Computed values

Within GFN1-xTB (tight binding), Ti₃CN₂ [#11] (biaxial ε_∥ = -2%, (001) plane) is found to have a volume of 9.2 Å³ per atom.

ScBi2SbS6 [R3m] was studied in LDA, where its volume equals 22.9 Å³ per atom.

Within GFN1-xTB (tight binding), MoTiS4 [P-3m1] (-1.5% biaxial strain in the (0001) plane) (remark: doubtful: it relaxed to a cell whose proportions differ from the given one's by over 8%) is found to have a volume of 17.2 Å³ per atom.

Co9S8 [Fm-3m] (-0.75% biaxial strain in the (110) plane) was studied in PBEsol, where its volume equals 13.1 Å³ per atom. In experiments on unstrained Co9S8 (Fm-3m), the volume is 14.39 Å³/atom (diffraction).

lithium arsenide [#191] was studied in PBE, where its volume equals 21.7 Å³ per atom. Experimentally, Li3As (P63/mmc) has a volume of 16.27 Å³/atom (diffraction).

Within PET-OMat-S (machine-learned potential), SrNbO₃ [#63] (at 5 gigapascals) is found to have a volume of 12.8 Å³ per atom. As measured, SrNbO3 (Pnma) at ambient pressure has a volume of 13.07 Å³/atom (diffraction).

Within r2SCAN, Sn₄S₂SeTe [#12] is found to have a volume of 27.0 Å³ per atom.

Within PET-MAD-S 1.6 (machine-learned potential), In₂Ga₂As₃Sb [#6] is found to have a volume of 27.0 Å³ per atom.

AlB₇N₆P₂ [#6] was studied in PBE+D3(BJ), where its volume equals 11.7 Å³ per atom.

BaSrGe₂O₆ [#123] was studied in rigid-ion Morse (force field), where its volume equals 11.6 Å³ per atom.

TaMoSe4 [Pm] was studied in rev-vdW-DF2, where its volume equals 21.0 Å³ per atom.

Within PBEsol, δ-AuSn [P63/mmc] (at 2 GPa) is found to have a volume of 22.1 Å³ per atom. When AuSn (P63/mmc) at ambient pressure is measured, the volume is 22.35 Å³/atom (diffraction).